With HSE06+D3(BJ), we obtain for BiSb3P4S4 (P1) a calculated minimum vertical band gap of 1.793 eV.
With HSE12, we obtain for SrMgSn3 intermetallic (I-4m2) a lowest optical-branch frequency at the BZ center (negative for an imaginary mode) of 42.73 cm-1.
Calculations on MoAl2 (Pmmn) with HSE06 yield a cell volume per atom of 15 Å^3/atom.
Calculations on BaMgNa2V2O8 (P-3) with PET-OMAD-S (machine-learned potential) (remark: without LO-TO splitting) yield a maximum zone-center phonon frequency (no LO-TO splitting) of 894 cm-1.
Calculations on IrPtAl2 intermetallic (Cmmm) with MACE-MPA-0 (machine-learned potential) yield a formation energy per atom of -0.9 eV/atom.
With PET-OMAD-S (machine-learned potential), we obtain for Li3YSc2S3Te3 (P31m) (+0.8% (10-10) biaxial strain) a cell volume per atom of 24 Å^3/atom.
With BEEF-vdW, we obtain for MoSe2 (Pa-3) a formation energy per atom of -0.1 eV/atom. In experiments on MoSe2 (P63/mmc), the formation enthalpy is -234.2 kJ/mol (powder, 298.15 K, fluorine-combustion calorimetry).
Calculations on TiNbRu2 intermetallic (P4/mmm) ([100], [001] shear strain component = +3.6%) with revTPSS yield a density of states N(E) averaged over approximately E_F ± 0.2 eV of 0.976 states/eV per atom, a mean magnitude of the group velocity on the Fermi surface of 3.293 10⁵ m/s, a strain energy per atom of 6.249 meV/atom and a shearing stress of 3.583 GPa.
Calculations on In4PAsSb2 (Pmm2) (external pressure of 3 GPa) with r2SCAN yield a lowest optical-branch frequency at the BZ center (negative for an imaginary mode) of 30.48 cm-1.
With LDA, we obtain for the potassium silver oxide KAgO2 (C2/c) a cell volume per atom of 18 Å^3/atom.
With r2SCAN, we obtain for ScAl2N3 (P-6m2) (+1.5% uniaxial strain along [1-100]) a lowest optical-branch frequency at the BZ center (negative for an imaginary mode) of 155.2 cm-1.
With HSE06, we obtain for AgTaNb2W4 intermetallic (C2/m) a calculated VBM–CBM gap of 0.0 eV.
Calculations on Na4AuIBrCl (P2/m) with r2SCAN+D4 (remark: doubtful) yield a harmonic mean of the directional hole effective masses of 0.791 mₑ.
Calculations on the strontium aluminum carbide SrAl2C2 (P-3m1) (+1.6% (0001) biaxial strain) with rSCAN yield a cell volume per atom of 14 Å^3/atom.
With MACE-MPA-0 (machine-learned potential), we obtain for ordered AlAs0.2Sb0.8 (R3m) a formation energy per atom of -0.2 eV/atom.
Calculations on zinc metatitanate (ZnTiO3) (Cmc2_1) (uniaxial strain ∥ [010]: -1.5%) with r2SCAN yield a strain energy per atom of 1.279 meV/atom and an applied uniaxial stress (σ > 0 for tension) of -2.584 GPa.
Calculations on BeMg3SeTeS2 (Cm) with HSE06 yield a calculated VBM–CBM gap of 3.4 eV.
With EV93, we obtain for Na2SnGeI6 (R3) (remark: doubtful) an average high-frequency dielectric constant of 6.388 and a directionally averaged long-wavelength refractive index of 2.527.
With PBEsol, we obtain for ordered Si0.5Sn0.5 (P6_3mc) a lowest optical-branch frequency at the BZ center (negative for an imaginary mode) of 34.77 cm-1.
Calculations on KAs4O6Br (P6/mmm) with PBEsol yield a cell volume per atom of 18 Å^3/atom. Experiment gives it a volume of 17.91 Å³/atom (diffraction).
Calculations on Ca2ZnAsSb (Cmc21) with SevenNet-0 (machine-learned potential) yield a lowest optical-branch frequency at the BZ center (negative for an imaginary mode) of 44.65 cm-1.
With AM05, we obtain for LaCu2Ga3 intermetallic (P6/mmm) a lowest optical-branch frequency at the BZ center (negative for an imaginary mode) of 84.00 cm-1.
Calculations on NbMoN (Pmn21) with r2SCAN yield a resistivity ρ at 300 K of 48 μΩ-cm.
With r2SCAN, we obtain for MgZn4SeTe4 (Imm2) a cell volume per atom of 28 Å^3/atom.